{"compound": "SbIn3O6", "space_group": "R3", "method": "SevenNet-0 (machine-learned potential)", "volume [Å³ per atom]": 14}
{"compound": "FeSe", "space_group": "Cmme", "system": "+1.5% (001) biaxial strain, out-of-plane dimension fixed", "method": "rev-vdW-DF2", "net magnetic moment [μB per atom]": 0.0}
{"compound": "Y3NbO7", "space_group": "Cmmm", "system": "pressure: 5 GPa", "method": "HSE06@PBE", "theoretical band gap [eV]": 4.7}
{"compound": "B1 LiH", "system": "biaxially strained by +1% in the (001) plane", "method": "MACE-MPA-0 (machine-learned potential)", "energy relative to the unstrained cell [meV/atom]": 0.462, "mean in-plane stress, positive in tension [GPa]": 0.906}
{"compound": "VFe2Al", "space_group": "Fm-3m", "method": "SevenNet-l3i5 (machine-learned potential)", "remark": "without LO-TO splitting", "highest zone-center phonon frequency [cm⁻¹]": 357}
{"compound": "CsCu2Br3", "space_group": "Cmcm", "method": "vdW-DF2", "remark": "doubtful: it relaxed to a cell whose proportions differ from the given one's by over 8%", "theoretical smallest direct gap [eV]": 1.744, "experimental value": "optical gap 3.89 eV (powder, photoluminescence excitation peak at room temperature)"}
{"compound": "HfMoO5", "space_group": "I4mm", "system": "at 5 GPa", "method": "DFT (PBEsol)", "volume [Å³ per atom]": 18}
{"compound": "Al3BAs4", "space_group": "P-43m", "method": "DFT (PBE)", "formation energy [eV per atom]": -0.2}
{"compound": "ZrGeSi2O8", "space_group": "P2/m", "system": "biaxially strained by -2% in the (100) plane", "method": "DFT-LDA", "mean electron effective mass [electron masses]": 0.72}
{"compound": "NbV", "space_group": "Cmmm", "system": "shear strain of +0.75% between the [100] and [001] directions", "method": "DFT (PBE)", "mean distance to the nearest neighbour [Å]": 2.661, "shortest distance from V to its first shell of neighbours [Å]": 2.661, "longest distance from V to its first shell of neighbours [Å]": 3.210}
{"compound": "NaBa2LaTi4O12", "space_group": "P4/mmm", "method": "revPBE", "remark": "doubtful: it includes the strain energy of another functional's geometry", "formation energy [eV per atom]": -2.9}
{"compound": "AuCu2I3", "space_group": "P3m1", "method": "PBE+D3(BJ)", "remark": "doubtful: the differences between the cells may be largely numerical noise or rounding", "mean electron effective mass [electron masses]": 0.11}
{"compound": "TiHf2C2N", "space_group": "I4mm", "system": "[110] axis strained uniaxially by -3%", "method": "MACE-MPA-0 (machine-learned potential)", "energy relative to the unstrained cell [meV/atom]": 18.27, "uniaxial stress, positive in tension [GPa]": -17.54}
{"compound": "MgSiN2", "space_group": "P3m1", "system": "lattice fixed to that of MgGeN2", "method": "PET-MAD-S 1.6 (machine-learned potential)", "lowest optical phonon at the zone centre (negative if imaginary) [cm⁻¹]": 233.0}
{"compound": "Co3Bi2Te2", "space_group": "C2/m", "method": "DFT (PBE)", "density of states within about 0.4 eV of the Fermi level [states/eV per atom]": 0.882, "spin polarisation near the Fermi level [%]": -20.02, "largest spin moment on one atom [μB]": 0.608}
{"compound": "HfZrW2Cr2", "space_group": "Imm2", "system": "+1.6% axial strain along [010] at fixed cross-section", "method": "SevenNet-0 (machine-learned potential)", "energy relative to the unstrained cell [meV/atom]": 4.091, "uniaxial stress, positive in tension [GPa]": 4.744}